First-principles data

## hexagonal Zn<sub>3</sub>TlPAs<sub>2</sub> [#187], biaxially strained by -0.5% in the (0001) plane
DFT-r2SCAN results
V/N: 22 Å³ per atom

## cubic Li<sub>2</sub>AuSn [#216]
SCAN results
V/N: 16 Å³ per atom
lab value: volume 16.68 Å³/atom (diffraction)